DFT results

With r²SCAN, we obtain for CsPdMoF₆ in Imma, orthorhombic a computed electronic band gap of 0.53 eV. Calculations on Lu₂WO₆ in P2₁2₁2₁, orthorhombic with HSE yield a computed direct band gap of 5.09 eV, a density of 9.28 g cm⁻³ and an energy above the lowest-energy combination of other phases of 15 meV atom⁻¹. Calculations on PbNb₅Se₈ in C2/m, monoclinic with r²SCAN (remark: the magnetic order is undecided) yield a net spin moment of 0.02 μ_B/atom. Experiment gives GdOF (R-3m) a formation enthalpy of -1201 kJ/mol, or -4.148 eV/atom (powder, 298 K, oxide melt drop solution calorimetry). Calculations on rhombohedral gadolinium oxyfluoride with r²SCAN yield an enthalpy of formation of -4.11 eV/atom. Calculations on RbSbSe in Pnma, orthorhombic with HSE yield a computed electronic band gap of 1.07 eV. With r2SCAN+rVV10, we obtain for Fr₃AlCl₆ in P2₁/c, monoclinic a density of 4.40 g cm⁻³ and an energy above the lowest-energy combination of other phases of 46 meV atom⁻¹. With HSE, we obtain for Pb2LaSbO6 in R3 a volume per atom of 15.9 Å3/atom. Experiment gives YCrO4 (I41/amd) a volume of 13.17 Å³/atom (diffraction). With GGA-PBE, we obtain for zircon-type yttrium chromate(V) a volume per atom of 13.4 Å3/atom. With r²SCAN, we obtain for MgS2O7 in P212121 a volume per atom of 13.2 Å3/atom. Measurements on Li2O2 (P63/mmc) find a volume of 8.37 Å³/atom (diffraction). Calculations on hexagonal Li2O2 in P63/mmc with r2SCAN+U yield a volume per atom of 8.0 Å3/atom. Calculations on LuSn₂NbO₆ in R3m, rhombohedral with r²SCAN yield a density of 6.78 g cm⁻³, an energy above the lowest-energy combination of other phases of 158 meV atom⁻¹ and a cohesive energy of 5.89 eV/atom. Measurements on LiIn (Fd-3m) find a density of 5.158 g/cm³ (single crystal, 293 K). With r²SCAN, we obtain for B32 LiIn a density of 5.08 g cm⁻³, an energy above the lowest-energy combination of other phases of 12 meV atom⁻¹, a cohesive energy of 2.35 eV/atom and a Fermi-level density of states of 0.16 per eV per atom. In experiments on Ge2SeS (alloy, Pnma), the band gap is 1.28 eV (optical absorption). With HSE, we obtain for Ge₂SeS in Pmn2₁, orthorhombic a computed electronic band gap of 1.51 eV. With LDA against the same mixture, we obtain for Ti₃Pt₃ZnSb₂ in P3m1, trigonal (compare: mixture) a ΔE_LDA vs. competing-phase mixture of 47 meV atom⁻¹. With r2SCAN+U+rVV10, we obtain for CoThI₆ in P-1, triclinic a density of 5.07 g cm⁻³ and an energy above the lowest-energy combination of other phases of 62 meV atom⁻¹. Calculations on K₅Co₂Fe₃O₁₀ in P4, tetragonal with r2SCAN+U yield a net spin moment of 0.05 μ_B/atom.